Computed values

Task: estimate the r2SCAN+rVV10 result for Li2Mg3BeIn2Te8 (space group P-4).
Answer: average volume per atom 31 Å3/atom

Task: estimate the HSEsol result for InCu5Si2Se8 (space group P1).
Answer: calculated band-gap energy (incl. SOC) 0.73 eV, ρ_calc 5.48 g/cm³ and energy relative to competing phases 33 meV per atom

Q: What does r²SCAN give for TiInSbO6 (space group P312)?
A: The average volume per atom is 12 Å3/atom.

Q: What does r2SCAN+U+rVV10 give for Cu23O12 (space group P-3m1)?
A: The ΔHf is -0.5 eV atom⁻¹.

Task: estimate the r2SCAN+rVV10 result for Al2BaTe4 (space group Fddd).
Answer: ρ_calc 4.70 g/cm³, energy relative to competing phases 12 meV per atom and cohesive energy Ec 3.87 eV atom⁻¹

Task: estimate the RPBE result for Sn4Ir5Po2 (0001) (space group P-3m1) (slab: large).
Answer: hydrogen adsorption energy calculated with the RPBE functional 0.22 eV, oxygen adsorption energy calculated with the RPBE functional 2.60 eV and ΔE_H* − ΔE_O* (RPBE) -2.38 eV

Task: estimate the r2SCAN+rVV10 result for magnesium boron nitride (space group P63/mmc).
Answer: average volume per atom 12 Å3/atom
Experiment gives it a volume of 12.46 Å³/atom (diffraction).

Task: estimate the r²SCAN result for Ta2S (100) (space group P2/c).
Answer: surface energy γ 0.7 J/m²